Compound  Space group  System  Method  Calculated VBM–CBM gap [eV]  measured
tetragonal Bi2OS2  #129  -  DSH+SOC  0.56  band gap = 0.99 eV (tetragonal layered, CeOBiS2 type, powder, diffuse reflectance)
trigonal Ge4SSe7  #156  -  rVV10  0.00  -
antifluorite rubidium sulphide  #225  -  HSE06  2.87  -
SrYScTe4  P2/m  -  LDA+SOC  0.20  -
orthorhombic SnGe5Si2  #25  -  HSE06  0.52  -
KLaF4  P4/mmm  -  r²SCAN  7.25  -
monoclinic CaTlSbI4Br2  #5  -  HSE06  2.86  -
tetragonal Ta2V2WCr  #99  -  GGA-PBEsol  0.00  -
monoclinic LaScInN3  #10  in the YScInN3 lattice  HISS  1.30  -
orthorhombic MoIrAl  #74  -  r²SCAN+SOC  0.00  -
NiCu2  I4/mmm  -2.4% uniaxial strain along [110], other dimensions held  GGA-PBEsol  0.00  -
tetragonal ScPt3Al2  #123  in the ScIr3Al2 lattice  HSE06  0.00  -
trigonal GaAl5N6  #156  under uniaxial strain of -2% in the [0001] direction  GLLB-SC  5.43  -
cubic Mg3ZnO4  #221  under biaxial strain of +2% in the (001) plane  revTPSS  2.03  -
orthorhombic Li2CdSiSe2Te2  #42  -  HSE06  1.80  -
MgZnO2  C2/m  at 10 GPa  r²SCAN  3.25  Mg0.5Zn0.5O (alloy): band gap = 4.5 eV (film)